Computed values

When a free-standing 2D crystal of indium sulfide (In2S3) in R-3m, no. 166 (3 ML) is calculated with HSE06 hybrid DFT, the computed energy band gap is 1.64 eV. Experiment gives bulk In2S3 (beta, tetragonal, I41/amd) a band gap of 2.0 eV (single crystal, optical absorption).

We ran GW (G0W0 from PBE) on rhombohedral K2Sn2O3 in R-3m and found that its computed energy band gap is 2.00 eV.

We ran PW91 on Ag1 Na3 S1 Sb4 Se7 in Cm, no. 8 and found that its computed energy band gap is 0.32 eV.

We ran DFT (PBEsol) on InGaPAs in P3m1 (remark: doubtful: the gap is so narrow that the bands may be crossed or inverted) and found that its computed energy band gap is 0.03 eV.

We ran HSE06@PBE on a free-standing 2D crystal of Hf4 S5 Se3 in Cm, no. 8 (2 ML) and found that its computed energy band gap is 1.60 eV.

We ran DFT (PBEsol) on a film, in (11-20) orientation, of aluminum boride (AlB2) (t ≈ 8 Å, outermost Al atoms replaced with W) and found that its computed energy band gap is 0.00 eV.

When a (110) slab of Ge1 O4 Sn1 in I41md, no. 109 (6.9 Å thin film) is calculated with DFT (PBEsol), the computed energy band gap is 1.85 eV.

We ran rSCAN on BAlNP in Pmc21 and found that its computed energy band gap is 1.02 eV.

When Fe3Co2Al intermetallic in P4/mmm, no. 123 is calculated with r2SCAN meta-GGA, the computed energy band gap is 0.00 eV.

We ran DFT-LDA on manganese indium oxide (MnIn2O4) in Fd-3m, no. 227 (remark: not the ground state) and found that its computed energy band gap is 0.00 eV.

We ran revPBE+D3(BJ) on Al1 As1 In1 Sb1 in Pm, no. 6 and found that its computed energy band gap is 0.22 eV.

We ran DFT (PBE) on As3 Cs4 Sb3 in Cm, no. 8 and found that its computed energy band gap is 0.38 eV.

When indium gallium oxide (InGaO3) in R3c, no. 161 is calculated with HSE06@PBE, the computed energy band gap is 3.33 eV. In the lab, InGaO3 (β-Ga2O3 type, C2/m) shows a band gap of 3.3 eV (approximate).

We ran HSE06 hybrid DFT on the (110) surface of CdO in F-43m (3.5 Å film) and found that its computed energy band gap is 2.20 eV. Experimentally, bulk CdO (Fm-3m) has an optical gap of 2.3 eV (direct).

When a (100) slab of AgCu2AuSn2 intermetallic in I4mm, no. 107 (4.2 Å thin film) is calculated with PBE+D3, the computed energy band gap is 0.00 eV.

We ran HSE06@PBE on a (100) slab of indium aluminum arsenide (In2AlAs3) in I-4m2, no. 119 (8.4 Å thin film) and found that its computed energy band gap is 1.65 eV.